Simulation summary

When NO2F (C2/c) is calculated with r2SCAN+rVV10, the formation enthalpy is -0.53 eV per atom.
When Na2ZnGeSe4 (#82) is calculated with r2SCAN+rVV10, the formation enthalpy is -0.86 eV per atom.
We ran r2SCAN meta-GGA on Tm3S2 (#166) and found that its formation enthalpy is -1.78 eV per atom.
When Li3MgHf8Zr4N16 (#12) is calculated with r2SCAN meta-GGA, the formation enthalpy is -1.80 eV per atom.
We ran r2SCAN meta-GGA on Cu5Be7 (R-3m) and found that its formation enthalpy is -0.11 eV per atom.
When V4NiB4 (#71) is calculated with GGA-PBEsol, the formation enthalpy is -0.76 eV per atom.
We ran r2SCAN+U on Sr6Ni5O15 (#155) and found that its formation enthalpy is -2.01 eV per atom.
We ran r2SCAN meta-GGA on Ba4Y3AgAl4O15 (Cmc21) and found that its formation enthalpy is -3.19 eV per atom.
When CaAl2O4 (P21/m) is calculated with r2SCAN meta-GGA, the formation enthalpy is -3.34 eV per atom. In experiments on CaAl2O4 (P21/c), the formation enthalpy is -2326.3 kJ/mol (298.15 K).
We ran r2SCAN meta-GGA on MgHgSi (#216) and found that its formation enthalpy is 0.06 eV per atom.
We ran GGA-PBEsol on LaCuSi3 (#107) and found that its formation enthalpy is -0.50 eV per atom.
When MoRuGa2Si2 (#22) is calculated with r2SCAN meta-GGA, the formation enthalpy is -0.35 eV per atom.
When MgPt (#123) is calculated with GGA-PBEsol, the formation enthalpy is -0.82 eV per atom. Measurements on MgPt (P213) find a formation enthalpy of -157 kJ/mol (give or take 0.022, at 298 K, by solution calorimetry).
When Sr3Pt3As2 (#166) is calculated with HSE06 hybrid DFT, the formation enthalpy is -1.00 eV per atom.
When HfW2O8 (hafnium tungstate) (#28) is calculated with r2SCAN meta-GGA, the formation enthalpy is -2.60 eV per atom.
We ran vdW-DF-cx on Ti4NbTe4 (#87) and found that its formation enthalpy is -0.72 eV per atom.